First-principles data

| crystal | space group | case | theory | remark | atomic volume [Å³/atom] | expt. |
|---|---|---|---|---|---|---|
| MgGaZn2 | Pmma | - | DFT-HSE06 | - | 17.1 | - |
| ZrHfO2Se2 | Pmm2 | under 5 GPa pressure | PET-MAD-S 1.6+D3(BJ) (machine-learned potential) | - | 18.8 | - |
| Sn4GeSiC2 | Pm | +4.5% [100] uniaxial strain | DFT-PBEsol | - | 22.4 | - |
| AgCaSb | Pnma | - | PET-OMAD-S (machine-learned potential) | - | 24.0 | volume 24.75 Å³/atom (diffraction) |
| BaTeSe2 | P4mm | - | DFT-r2SCAN | - | 31.9 | - |
| LaCoC2 | P4/nmm | - | MACE-MPA-0 (machine-learned potential) | - | 13.0 | - |
| C3H12AlN | R3m | under 2 GPa pressure | r2SCAN+D3(BJ)-ATM | - | 8.1 | - |
| PbO2 | I4_1/amd | - | TM | - | 16.3 | PbO2 (P42/mnm): volume 13.88 Å³/atom (diffraction) |
| NiRhSi3Ge | P2_1/m | - | PET-OMat-S (machine-learned potential) | - | 14.9 | - |
| Ni8Pt3Fe | P2/m | (100) in-plane biaxial strain of -3% | DFT-PBEsol | - | 11.4 | - |
| FeSnPb | Ima2 | no spin | DFT-HSE06 | - | 19.2 | - |
| AlCuSTe | C2 | - | MACE-MPA-0 (machine-learned potential) | - | 23.3 | - |
| PdPt2NiSc4 | R-3m | - | PET-OMat-S (machine-learned potential) | - | 17.5 | - |
| CoSrSb | P6_3/mmc | - | DFT-PBEsol | - | 24.3 | - |
| SnZn8Sr4GeSi6 | I-42m | under 5 GPa pressure | SevenNet-l3i5 (machine-learned potential) | - | 18.9 | - |
| Mn2PbMgTe4 | R3m | - | DFT-PBEsol | not the ground state | 34.4 | - |
| ZrCaSeO6 | P312 | (11-20) in-plane biaxial strain of -0.8% | DFT-r2SCAN | - | 12.8 | - |
| Mg2HgCd2S4Se | C2 | C2 ordering, 61% unlike pairs | DFT-r2SCAN | - | 20.1 | - |
| FeCrH | Pmma | - | DFT-PBEsol | - | 7.6 | - |
| SnPb2S3 | P-3m1 | - | DFT-r2SCAN | - | 26.0 | - |
| Sn4CuAg4Au | Pm | under 1 GPa pressure | DFT-PBEsol | - | 20.4 | - |
| GaZr3N | Cmcm | +2% [001] uniaxial strain | DFT-r2SCAN | - | 17.3 | - |
| Ru3CuGa4 | R-3m | at 8 GPa | DFT-r2SCAN | - | 12.9 | - |
| VTaP2O10 | P4mm | under 2 GPa pressure | N12 | - | 11.3 | - |